holmium silver selenide HoAgSe₂ (I4₁/amd, no. 141)
functional: DFT-PBEsol
largest atomic spin magnetic moment: 3.658 Bohr magnetons

iridium platinum palladium silicide IrPt₂PdSi₄ (Pm, no. 6), +2% biaxial strain in the (001) plane, other dimensions held
functional: DFT-PBE
DOS near EF (about ±0.2 eV): 0.261 states/eV per atom
strain energy: 14.25 meV per atom
average in-plane stress (tensile positive): 7.223 GPa

Na2Sb2O3S3 (R3)
functional: DFT-PBE
theoretical density: 3.731 g/cm³
mean nearest-neighbour distance: 2.265 Å
length of lattice vector a: 5.513 Å
lattice constant c: 22.00 Å
mean first-shell distance ⟨R⟩ for the Sb site: 2.427 Å

wurtzite ZnS (P6₃mc, no. 186)
functional: HSE06@PBE
calculated Eg (direct): 3.458 eV
observed: band gap 3.91 eV (2H, 2 K, gap at Gamma)

α-PbO2 (Pbcn), +2% biaxial strain in the (100) plane, other dimensions held
functional: PET-OMAD-S+D3(BJ) (machine-learned potential)
lowest zone-center optical phonon frequency (negative if imaginary): 74.68 cm⁻¹

cubic LaAlO₃ (Pm-3m, no. 221), -1% uniaxial strain along [001]
functional: DFT-PBEsol
volume: 10.6 Å³ per atom
observed: unstrained LaAlO3 (Pm-3m): volume 11.08 Å³/atom (diffraction)

Cl1 In5 S5 (P2₁/m, no. 11), +2.25% biaxial strain in the (001) plane
functional: DFT-PBE
length of lattice vector a: 9.280 Å
b: 4.074 Å
lattice constant c: 14.96 Å
theoretical density: 4.530 g/cm³
mean nearest-neighbour distance: 2.656 Å
distance from sulfur to the closest atom in its first coordination shell: 2.535 Å
observed: Cl1 In5 S5 (P21/m): a = 8.927, b = 3.906, c = 14.951 Å (X-ray diffraction, on the paper's own axes)

Fe₄CoMn₂Ni intermetallic (R3m, no. 160)
functional: MACE-MPA-0 (machine-learned potential)
heat of formation: 0.06 eV/atom

NaCuS (P4/nmm), +2% biaxial strain in the (001) plane
functional: DFT-PBEsol
harmonic average of the effective mass of holes over crystal directions: 0.262 m₀
strain energy: 3.655 meV per atom
average in-plane stress (tensile positive): 1.801 GPa

Mg5 S3 Te2 (R3m, no. 160)
functional: DFT-PBE
lowest zone-center optical phonon frequency (negative if imaginary): 29.19 cm⁻¹

yttrium phosphide YP (Fm-3m, no. 225)
functional: CHGNet 0.3.0 (machine-learned potential)
volume: 22.9 Å³ per atom
observed: volume 22.57 Å³/atom (diffraction)

cesium calcium hydride CsCaH₃ (Pm-3m, no. 221), +2% biaxial strain in the (111) plane
functional: DFT (LDA)
length of lattice vector a: 4.514 Å
theoretical density: 3.179 g/cm³
mean nearest-neighbour distance: 2.438 Å
distance from hydrogen to the closest atom in its first coordination shell: 2.257 Å
largest H–ligand distance in the first coordination shell: 2.257 Å
out-of-plane strain ε⊥ for the (111) orientation: -0.966 %
observed: unstrained CsCaH3 (Pm-3m): a = 4.617 Å (powder diffraction)

tantalum niobium oxide Ta₃NbO₁₀ (Pmm2, no. 25), +3% uniaxial strain along [001]
functional: DFT-r2SCAN
harmonic average of the effective mass of holes over crystal directions: 1.855 m₀
strain energy: 9.902 meV per atom
uniaxial stress σ (positive in tension): 8.257 GPa

Bi2 O2 Se1 (I4/mmm, no. 139)
functional: GLLB-SC
calculated VBM–CBM gap: 1.70 eV

thallium scandium sulfide TlScS₂ (P6₃/mmc, no. 194)
functional: RPBE
volume: 24.6 Å³ per atom

Mg2Cu (Fddd)
functional: DFT-r2SCAN
largest Mg–ligand distance in the first coordination shell: 3.385 Å

zirconium carbide ZrC (Fm-3m, no. 225), on the lattice of TaC
functional: DFT-PBE
remark: doubtful; without LO-TO splitting
maximum zone-center phonon frequency (no LO-TO splitting): 552 cm⁻¹

aluminum gallium nitride AlGa₃N₄ (P3m1, no. 156)
functional: rSCAN
remark: doubtful: it includes the strain energy of another functional's geometry
heat of formation: -0.86 eV/atom

scandium chromium oxide ScCrO₃ (Pnma, no. 62)
functional: PBE+U
length of lattice vector a: 5.411 Å
b: 7.561 Å
lattice constant c: 5.093 Å
observed: a = 5.361, b = 7.385, c = 5.03 Å (1.5 K, neutron powder diffraction, on the paper's own axes)

C2 Hf1 Si1 (P3m1, no. 156)
functional: DFT-PBE
volume: 13.4 Å³ per atom

TaW6Mo (R-3m), +6.75% shear strain between [0001] and [1-100]
functional: rev-vdW-DF2
DOS near EF (about ±0.2 eV): 0.423 states/eV per atom

RbKAl2Br8 (Cmmm)
functional: DFT (LDA)
average electron effective mass: 0.31 m₀

Ge1 Mg2 O4 (Fd-3m, no. 227)
functional: HSE06@PBE
calculated VBM–CBM gap: 5.14 eV
observed: Ge1 Mg2 O4 (spinel, Fd-3m): optical gap 5.1 eV (film, spectroscopic ellipsometry)

As1 In2 P1 (I-42d, no. 122), +1% uniaxial strain along [001]
functional: DFT-PBE
calculated VBM–CBM gap: 0.00 eV

Ru (Fm-3m)
functional: DFT-PBE
DOS near EF (about ±0.2 eV): 1.056 states/eV per atom
⟨vF⟩: 6.914 10⁵ m/s
G_Hill: 187.1 GPa
Young's modulus (Voigt–Reuss–Hill average): 466.4 GPa
C11: 469.9 GPa
C12: 224.6 GPa
observed: Ru (P63/mmc): shear modulus 172.6 GPa, Young's modulus 414 GPa (static)

Ba2ZrTiO6 (P4mm), +2% uniaxial strain along [100]
functional: rigid-ion Morse (force field)
remark: doubtful
strain energy: 4.331 meV per atom
uniaxial stress σ (positive in tension): 4.993 GPa

MgSc₂V₂Cd intermetallic (Cmmm, no. 65), +1.6% biaxial strain in the (001) plane
functional: LAK
DOS near EF (about ±0.2 eV): 0.469 states/eV per atom

S1 Se1 Sn1 (Cm, no. 8), -1.6% biaxial strain in the (001) plane
functional: PBE+D3(BJ)
length of lattice vector a: 12.79 Å
b: 7.386 Å
lattice constant c: 6.011 Å
theoretical density: 5.374 g/cm³
mean nearest-neighbour distance: 2.621 Å
distance from sulfur to the closest atom in its first coordination shell: 2.582 Å

tungsten sulfide WS₃ (Pm-3m, no. 221), +4.5% biaxial strain in the (001) plane
functional: SevenNet-0 (machine-learned potential)
strain energy: 58.95 meV per atom
average in-plane stress (tensile positive): 6.691 GPa

SnSi3CGe3 (Cm), -2.25% biaxial strain in the (001) plane, other dimensions held
functional: DFT-PBE
remark: doubtful: the gap is so narrow that the bands may be inverted
harmonic average of the effective mass of holes over crystal directions: 0.196 m₀

magnesium zinc oxide MgZn₃O₄ (Amm2, no. 38), -2.4% uniaxial strain along [010]
functional: DFT-r2SCAN
strain energy: 2.563 meV per atom
uniaxial stress σ (positive in tension): -2.924 GPa

zirconium titanium carbide Zr₂TiC₃ (Immm, no. 71), on the lattice of Nb2TiC3
functional: DFT-r2SCAN
calculated VBM–CBM gap: 0.00 eV